In$_{4}$AlP$_{4}$Sb [Imm2] was studied in r²SCAN+rVV10, where its calculated band gap E$_{g}$ equals 0.73 eV.

Within DFT-PBEsol, the tantalum niobium silicide TaNbSi [Fmmm] is found to have a calculated band gap E$_{g}$ of 0.00 eV.

Within DFT (LDA), NbMoRh2Al4 [P-4m2] is found to have a calculated band gap E$_{g}$ of 0.00 eV.

Within DFT-HSE06, the scandium aluminum nitride ScAlN$_{2}$ [R3m] (biaxial ε$_{∥}$ = -1%, (11$\bar{2}$0) plane) is found to have a calculated band gap E$_{g}$ of 4.15 eV.

the lithium rhodium sulfide LiRhS$_{2}$ [P$\bar{3}$m1] was studied in DD-r²SCANH+SOC, where its calculated band gap E$_{g}$ equals 1.67 eV.

Within B1WC, HfZrSnSe6 [P312] (-1.5% biaxial strain in the (0001) plane) is found to have a calculated band gap E$_{g}$ of 0.70 eV.

distrontium stannate [Cmce] was studied in DFT-HSE06, where its calculated band gap E$_{g}$ equals 4.61 eV. As measured, Sr2SnO4 (Cmce) has an optical gap of 4.6 eV (roughly, at an unstated temperature, by optical absorption).

Within DFT-HSE06, Li$_{2}$RaGeSe$_{4}$ [I$\bar{4}$2m] is found to have a calculated band gap E$_{g}$ of 2.45 eV.

Within vdW-DF-cx, stannite Cu2CdSnSe4 [I-42m] is found to have a calculated band gap E$_{g}$ of 0.00 eV. In the lab, Cu2CdSnSe4 (I-42m) shows a band gap of 0.89 eV (tetragonal).

Within DFT-HSE06, In$_{3}$AlP$_{3}$Sb [R3m] (at the lattice parameters of In$_{3}$AlAs$_{3}$Sb) is found to have a calculated band gap E$_{g}$ of 0.00 eV.

Within DFT-HSE06, ScZn$_{5}$ intermetallic [F$\bar{4}$3m] is found to have a calculated band gap E$_{g}$ of 0.00 eV.

B2NP [P-4m2] (+2% biaxial strain in the (001) plane) was studied in DFT-PBEsol, where its calculated band gap E$_{g}$ equals 0.29 eV.

Mg$_{3}$RhCd$_{2}$ intermetallic [P4/mmm] (at the lattice parameters of Mg$_{3}$RhAg$_{2}$) was studied in DFT-HSE06, where its calculated band gap E$_{g}$ equals 0.00 eV.

Within SCAN, Cu2MgSiTe4 [I-42m] is found to have a calculated band gap E$_{g}$ of 1.01 eV.

Al4GaN5 [Immm] (-3.6% biaxial strain in the (001) plane) was studied in DFT-r2SCAN, where its calculated band gap E$_{g}$ equals 3.77 eV.

K2CuIrH6 [P-3m1] (+1% biaxial strain in the (0001) plane, other dimensions held) was studied in PBEsol+SOC, where its calculated band gap E$_{g}$ equals 1.65 eV.

Hf$_{2}$SnS$_{2}$Se$_{4}$ [P3m1] (+2% uniaxial deformation along [11$\bar{2}$0], cell otherwise fixed) was studied in DD-r²SCANH+SOC, where its calculated band gap E$_{g}$ equals 1.13 eV.

Within DFT-HSE06, the barium zinc hydride Ba$_{2}$ZnH$_{6}$ [P$\bar{3}$m1] is found to have a calculated band gap E$_{g}$ of 2.49 eV.

Within DFT-r2SCAN, LuMo$_{5}$ intermetallic [P4/mmm] (at the lattice parameters of LaMo$_{5}$) is found to have a calculated band gap E$_{g}$ of 0.00 eV.

Within DFT-PBEsol, Al$_{5}$AsSb$_{4}$ [Imm2] (at the lattice parameters of Ga$_{5}$AsSb$_{4}$) is found to have a calculated band gap E$_{g}$ of 0.87 eV.

the hafnium niobium nitride HfNbN$_{2}$ [P$\bar{6}$m2] (superlattice period 3 + 3) was studied in r²SCAN+SOC, where its calculated band gap E$_{g}$ equals 0.00 eV.

Within DFT (LDA), the strontium lead titanium oxide SrPbTi$_{2}$O$_{6}$ [Pmm2] (at the lattice parameters of CaPbTi$_{2}$O$_{6}$) is found to have a calculated band gap E$_{g}$ of 2.14 eV. Experiment gives Pb0.5Sr0.5TiO3 (alloy) an optical gap of 3.55 eV (film).

Within DFT-HSE06, the calcium magnesium potassium iodide CaMgK$_{2}$I$_{6}$ [Pm] (at the lattice parameters of CaMgTl$_{2}$I$_{6}$) is found to have a calculated band gap E$_{g}$ of 3.92 eV.

Within HISS, BaCaGe$_{4}$O$_{10}$ [P1] is found to have a calculated band gap E$_{g}$ of 5.27 eV.

Within MS0, Pt$_{2}$Au intermetallic [P$\bar{3}$m1] is found to have a calculated band gap E$_{g}$ of 0.00 eV.

Mg4AsSe2Cl [I4/mmm] was studied in PBE0, where its calculated band gap E$_{g}$ equals 2.86 eV.

Within HISS, ZrAgGa [I4mm] is found to have a calculated band gap E$_{g}$ of 0.00 eV.

CuZr$_{2}$ intermetallic [C2/m] (pressurized to 2.5 GPa) was studied in DFT-HSE06, where its calculated band gap E$_{g}$ equals 0.00 eV. In experiments on CuZr2 (I4/mmm) at ambient pressure, the band gap is 0 eV (a metal, no gap).

Within DSH, Ba$_{2}$Sb$_{2}$O$_{5}$ [P2$_{1}$/c] is found to have a calculated band gap E$_{g}$ of 3.62 eV.

Within rSCAN, Rb$_{4}$ClBr$_{3}$ [Pm$\bar{3}$m] (+2.4% uniaxial strain parallel to [110]) is found to have a calculated band gap E$_{g}$ of 4.84 eV.

beta-hafnium molybdate (biaxial ε$_{∥}$ = +1%, (001) plane) was studied in DFT-HSE06, where its calculated band gap E$_{g}$ equals 4.42 eV.

Within DFT-PBEsol, rubidium hexafluorophosphate [C2/m] is found to have a calculated band gap E$_{g}$ of 7.36 eV.